Hf<sub>3</sub>Ni<sub>4</sub>Ge<sub>4</sub> [Immm], (121)-oriented surface, NM calculation by r2SCAN => vacuum work function 4.41 eV
BaPd<sub>3</sub>Au<sub>2</sub> [P6/mmm], (11-20)-oriented surface by r2SCAN => vacuum work function 3.91 eV
Sc<sub>6</sub>Mg<sub>2</sub>C [Fm-3m], (111)-oriented surface by PBEsol => vacuum work function 4.01 eV
BaAg2In2 [Pnma], (102) surface by r2SCAN => vacuum work function 2.78 eV
indium(I) sulfide [R-3m], (0001)-oriented surface by r²SCAN+rVV10 => vacuum work function 3.79 eV
Zr5Ge3C [P63/mcm], (11-22) surface by r2SCAN => vacuum work function 3.61 eV
Th<sub>3</sub>RuTe<sub>2</sub> [C2/m], (021)-oriented surface by r²SCAN+rVV10 => vacuum work function 3.49 eV
fcc strontium, (100)-oriented surface by r²SCAN+rVV10 => vacuum work function 2.60 eV; vs experiment: Sr (Fm-3m): work function = 2.59 eV (experimental value quoted from Michaelson's 1977 compilation)
Pd<sub>8</sub>Au<sub>2</sub>Al [C2/m], (010)-oriented surface by r2SCAN => vacuum work function 4.99 eV
Ta<sub>2</sub>Nb<sub>3</sub>Mo<sub>2</sub> [R-3m], (20-25)-oriented surface by r2SCAN => vacuum work function 3.86 eV
YMoN<sub>2</sub> [P6<sub>3</sub>/mmc], (10-12)-oriented surface by r2SCAN => vacuum work function 3.06 eV
La<sub>3</sub>Pt<sub>4</sub>Ga<sub>7</sub> [C2/m], (112)-oriented surface by r²SCAN+rVV10 => vacuum work function 3.77 eV
LaRhIn<sub>2</sub> [Cmcm], (010)-oriented surface by r2SCAN => vacuum work function 3.12 eV
Sc3Mg2Tc [P-3m1], (01-11) surface by r²SCAN+rVV10 => vacuum work function 3.34 eV
HfTi<sub>5</sub>N<sub>6</sub> [C2/m], (131)-oriented surface by r2SCAN => vacuum work function 2.59 eV
Mg<sub>6</sub>Cu<sub>2</sub>In [Immm], (010)-oriented surface by LDA => vacuum work function 3.27 eV
europium(III) bromide [Cmcm], (021)-oriented surface by r²SCAN+rVV10 => vacuum work function 7.10 eV
BaPd<sub>3</sub>Ga<sub>2</sub> [P6/mmm], (11-21)-oriented surface by r2SCAN => vacuum work function 3.45 eV
SrIrP [P213], (210) surface by r2SCAN => vacuum work function 3.29 eV
Fe<sub>2</sub>TiAl [Fm-3m], (311)-oriented surface by r2SCAN => vacuum work function 3.83 eV
LaCo2Ga5 [Immm], (010) surface by r2SCAN => vacuum work function 4.11 eV
PrIrI [P-3m1], (0001)-oriented surface by r²SCAN+rVV10 => vacuum work function 4.76 eV
Mg<sub>4</sub>NiRh<sub>3</sub> [R-3m], (01-18)-oriented surface, NM calculation by r2SCAN => vacuum work function 4.20 eV
La<sub>3</sub>AgSn<sub>3</sub> [Cmcm], (114)-oriented surface by r2SCAN => vacuum work function 3.43 eV